First-principles data

RhCuAl2 [P4/mmm] | PBEsol | elastic constant C13: 142.6 GPa | elastic constant C33: 203.9 GPa | elastic constant C44: 110.9 GPa | Poisson's ratio (Hill average): 0.309 | longitudinal speed of sound in a polycrystal: 6.123 km/s | transverse speed of sound in a polycrystal: 3.220 km/s
trigonal Al1 N2 Y1 [P3m1] | optB88-vdW | elastic constant C13: 104.7 GPa | elastic constant C33: 206.5 GPa | elastic constant C44: 27.71 GPa | Poisson's ratio (Hill average): 0.359 | longitudinal speed of sound in a polycrystal: 6.663 km/s | transverse speed of sound in a polycrystal: 3.122 km/s
trigonal S2 Ta1 [P-3m1], using the HfS2 cell parameters | LDA | elastic constant C13: 1.17 GPa | elastic constant C33: 32.54 GPa | elastic constant C44: 18.78 GPa | Poisson's ratio (Hill average): 0.099
cadmoselite (CdSe) | PBE | elastic constant C13: 30.66 GPa | elastic constant C33: 73.49 GPa | elastic constant C44: 12.68 GPa | Poisson's ratio (Hill average): 0.352 | longitudinal speed of sound in a polycrystal: 3.466 km/s | transverse speed of sound in a polycrystal: 1.658 km/s; vs expt.: C13 39.26 GPa (single crystal, 300 K), C33 84.3 GPa (hexagonal, single crystal, 298 K), C44 13.17 GPa (single crystal, 298 K), Poisson's ratio 0.37, longitudinal speed of sound 3.68 km/s (polycrystal, 295 K, ultrasonic pulse-echo), transverse speed of sound 1.54 km/s (300 K)
rhombohedral Mg1 S3 Se2 Zn4 [R3m] | vdW-DF-cx | elastic constant C13: 37.50 GPa | elastic constant C33: 110.5 GPa | elastic constant C44: 17.49 GPa | Poisson's ratio (Hill average): 0.334 | longitudinal speed of sound in a polycrystal: 4.804 km/s | transverse speed of sound in a polycrystal: 2.401 km/s
hexagonal Ag1 Ni1 [P-6m2] | LDA | elastic constant C13: 114.3 GPa | elastic constant C33: 297.0 GPa | elastic constant C44: 45.16 GPa | Poisson's ratio (Hill average): 0.352 | longitudinal speed of sound in a polycrystal: 4.968 km/s | transverse speed of sound in a polycrystal: 2.375 km/s
rhombohedral Cl1 Cs2 I1 [R-3m] | PBEsol | elastic constant C13: 10.01 GPa | elastic constant C33: 16.28 GPa | elastic constant C44: 9.65 GPa | Poisson's ratio (Hill average): 0.299 | longitudinal speed of sound in a polycrystal: 2.322 km/s | transverse speed of sound in a polycrystal: 1.244 km/s
tetragonal Al1 Nb1 Ru2 [P4/mmm] | LDA | elastic constant C13: 166.0 GPa | elastic constant C33: 444.5 GPa | elastic constant C44: 108.8 GPa | Poisson's ratio (Hill average): 0.295 | longitudinal speed of sound in a polycrystal: 6.596 km/s | transverse speed of sound in a polycrystal: 3.559 km/s